Calculated properties

Calculations on Cs2TlFeF6 [Fm-3m] with r2SCAN+rVV10 yield a largest atomic spin magnetic moment of 4.240 μB.

Calculations on RuVO3 [R3c] with LDA yield a largest atomic spin magnetic moment of 0.967 μB.

Calculations on a neutral Si vacancy in SiGe2N4 [I-42d] (28-atom cell) with r2SCAN (remark: doubtful) yield a largest atomic spin magnetic moment of 0.562 μB.

Calculations on a 2D slab of monoclinic VCrP₂Se₈ [C2] (1-layer) with HSE06 yield a largest atomic spin magnetic moment of 3.228 μB.

Calculations on Fe2P [P-62m] with PBEsol yield a largest atomic spin magnetic moment of 2.063 μB. Measurements on it find an ordered moment of 1.7 μB (single crystal, for Fe, 77 K, polarized neutron diffraction at liquid-nitrogen temperature).

With r2SCAN, we obtain for CuAl2O4 [Fd-3m] a largest atomic spin magnetic moment of 0.666 μB.

Calculations on a neutral Cu-on-Co antisite in Li4CuCoO4 [P2/m] (40-atom cell) with PBE yield a largest atomic spin magnetic moment of 1.062 μB.

With PBE, we obtain for a 2D slab of CrCl₃ a largest atomic spin magnetic moment of 2.725 μB.

With PBEsol, we obtain for a neutral Nb vacancy in YNbO4 [P2/c] (24-atom cell) (remark: doubtful) a largest atomic spin magnetic moment of 0.753 μB.

With PBE, we obtain for neutral interstitial hydrogen in M'-type YTaO₄ (24-atom supercell) (remark: doubtful) a largest atomic spin magnetic moment of 0.186 μB.

With BLYP, we obtain for cubic TaMnRuAl [F-43m] a largest atomic spin magnetic moment of 0.731 μB.

Calculations on trigonal ScVS₂Se₂ [P3m1] with HSE06 yield a largest atomic spin magnetic moment of 1.112 μB.

With PBE, we obtain for the CrVO₄-III(110) surface (13.8 Å thick layer) a largest atomic spin magnetic moment of 2.652 μB.

With optB88-vdW, we obtain for tetragonal ZnFe₂O₄ [I4₁/amd] a largest atomic spin magnetic moment of 3.730 μB. In the lab, ZnFe2O4 (Fd-3m) shows an ordered moment of 3 μB (single crystal, for Fe, 6 K, single-crystal neutron diffraction).

Calculations on a sheet of VCrBr5Cl with PBEsol yield a largest atomic spin magnetic moment of 2.913 μB.

Calculations on trigonal Ni₉Al₂Ge [P-3m1] with PBEsol yield a largest atomic spin magnetic moment of 0.179 μB.